Computed values

Calculations on LiAgCl2 (space group I41/amd) with PET-MAD-S 1.6 (machine-learned potential) yield an elastic constant C44 of 8.32 GPa, a Poisson's ratio (Hill average) of 0.368, a longitudinal speed of sound in a polycrystal of 3.800 km/s, a transverse speed of sound in a polycrystal of 1.738 km/s and an elastic Debye temperature of 216.3 K. Calculations on Pt₂Pd₃Ge₂Sn₃ (space group P3m1) with PET-OMat-S (machine-learned potential) yield an elastic constant C44 of 17.17 GPa and a Poisson's ratio (Hill average) of 0.465. Calculations on Sr₂HfPbO₆ (space group P4/mmm) (under 6 GPa pressure) with PET-OMat-S (machine-learned potential) yield an elastic constant C44 of 64.37 GPa. Calculations on BaMgAsCl (space group P4/nmm) with MACE-MPA-0 (machine-learned potential) yield an elastic constant C44 of 5.98 GPa. Calculations on Ga₇AlSb₂As₆ (space group R3) with PET-OMAD-S (machine-learned potential) yield an elastic constant C44 of 32.06 GPa, a Poisson's ratio (Hill average) of 0.259, a Vickers hardness (empirical estimate) of 4.893 GPa, a longitudinal speed of sound in a polycrystal of 4.189 km/s, a transverse speed of sound in a polycrystal of 2.390 km/s and an elastic Debye temperature of 281.8 K. With PBEsol, we obtain for SnPbSSe (space group R3m) an elastic constant C44 of 50.86 GPa, a Poisson's ratio (Hill average) of 0.263, a longitudinal speed of sound in a polycrystal of 3.788 km/s, a transverse speed of sound in a polycrystal of 2.147 km/s and an elastic Debye temperature of 240.1 K. With EAM (force field), we obtain for Fe₂Co₂PtAu₃ (space group P4mm) an elastic constant C44 of 82.42 GPa. With PBEsol, we obtain for InAuSb₂ (space group P3m1) an elastic constant C44 of 8.38 GPa. Calculations on B2AlAsSb2 (space group P3m1) with MACE-MPA-0 (machine-learned potential) yield an elastic constant C44 of 34.06 GPa, a Poisson's ratio (Hill average) of 0.308, a Vickers hardness (empirical estimate) of 6.128 GPa, a longitudinal speed of sound in a polycrystal of 5.379 km/s, a transverse speed of sound in a polycrystal of 2.833 km/s and an elastic Debye temperature of 346.9 K. With MACE-MPA-0 (machine-learned potential), we obtain for LiLa2ZnTl2 (space group P-6m2) an elastic constant C44 of 25.11 GPa, a Poisson's ratio (Hill average) of 0.242, a longitudinal speed of sound in a polycrystal of 2.921 km/s, a transverse speed of sound in a polycrystal of 1.704 km/s and an elastic Debye temperature of 189.7 K. With PBE, we obtain for CsCl-type RuAl an elastic constant C44 of 125.9 GPa, a Poisson's ratio (Hill average) of 0.278, a longitudinal speed of sound in a polycrystal of 6.643 km/s, a transverse speed of sound in a polycrystal of 3.684 km/s and an elastic Debye temperature of 512.0 K. Experimentally, RuAl (Pm-3m) has a Poisson's ratio of 0.28 (polycrystal, experimental column of Table 8). With SevenNet-0 (machine-learned potential), we obtain for NaMgPt₄ (space group P6̄) an elastic constant C44 of 20.86 GPa, a Poisson's ratio (Hill average) of 0.396, a longitudinal speed of sound in a polycrystal of 3.538 km/s, a transverse speed of sound in a polycrystal of 1.467 km/s and an elastic Debye temperature of 195.6 K. With PET-OMat-S+D3(BJ) (machine-learned potential), we obtain for Zr₃Ge₃N₈ (space group R3) an elastic constant C44 of 55.33 GPa, a Poisson's ratio (Hill average) of 0.139, a longitudinal speed of sound in a polycrystal of 4.805 km/s, a transverse speed of sound in a polycrystal of 3.111 km/s and an elastic Debye temperature of 435.9 K. With PET-OMat-S (machine-learned potential), we obtain for BaLi₂Se₂ (space group I4/mmm) an elastic constant C44 of 16.25 GPa, a Poisson's ratio (Hill average) of 0.264, a longitudinal speed of sound in a polycrystal of 3.855 km/s, a transverse speed of sound in a polycrystal of 2.183 km/s and an elastic Debye temperature of 252.5 K. With MACE-MPA-0 (machine-learned potential), we obtain for YBi₂O₄Cl (space group P4/mmm) an elastic constant C44 of 9.89 GPa, a Poisson's ratio (Hill average) of 0.324, a longitudinal speed of sound in a polycrystal of 3.770 km/s, a transverse speed of sound in a polycrystal of 1.926 km/s and an elastic Debye temperature of 248.1 K. Calculations on InGa₇Se₈ (space group P3m1) with MACE-MPA-0+D3(BJ) (machine-learned potential) yield an elastic constant C44 of 12.27 GPa. Calculations on rock-salt AlP (space group Fm-3m) with PBEsol yield an elastic constant C44 of 35.07 GPa. With MACE-MPA-0 (machine-learned potential), we obtain for Ba₃SnNb₂O₉ (space group P4/mmm) an elastic constant C44 of 66.04 GPa, a Poisson's ratio (Hill average) of 0.261, a longitudinal speed of sound in a polycrystal of 5.920 km/s, a transverse speed of sound in a polycrystal of 3.368 km/s and an elastic Debye temperature of 456.2 K. Calculations on MgCuSn (space group F-43m) with r2SCAN yield an elastic constant C44 of 42.09 GPa, a Poisson's ratio (Hill average) of 0.264, a longitudinal speed of sound in a polycrystal of 4.681 km/s, a transverse speed of sound in a polycrystal of 2.650 km/s and an elastic Debye temperature of 324.8 K. Calculations on B₂NP (space group P3m1) with MACE-MPA-0 (machine-learned potential) yield an elastic constant C44 of 87.19 GPa. Calculations on Pt (space group Fm-3m) with SCAN yield an elastic constant C44 of 37.56 GPa, a Poisson's ratio (Hill average) of 0.437, a longitudinal speed of sound in a polycrystal of 3.988 km/s, a transverse speed of sound in a polycrystal of 1.330 km/s and an elastic Debye temperature of 183.5 K. In experiments on Pt (Fm-3m), the C44 is 76.5 GPa (fcc), the Poisson's ratio is 0.39 (298 K), the longitudinal speed of sound is 3.96 km/s (298 K), the transverse speed of sound is 1730 m/s (293 K) and the Debye temperature is 240 K (compiled low-temperature limit). With PET-OMat-S (machine-learned potential), we obtain for CoFeN₂ (space group P4̄m2) an elastic constant C44 of 54.91 GPa, a Poisson's ratio (Hill average) of 0.412, a longitudinal speed of sound in a polycrystal of 7.205 km/s, a transverse speed of sound in a polycrystal of 2.789 km/s and an elastic Debye temperature of 444.3 K. With PET-OMat-S (machine-learned potential), we obtain for ScGaN₂ (space group P4/mmm) an elastic constant C44 of 141.3 GPa. Calculations on B₃AlN₂P₂ (space group P3m1) with PET-OMat-S (machine-learned potential) yield an elastic constant C44 of 68.52 GPa, a Poisson's ratio (Hill average) of 0.261, a longitudinal speed of sound in a polycrystal of 9.994 km/s, a transverse speed of sound in a polycrystal of 5.685 km/s and an elastic Debye temperature of 866.2 K.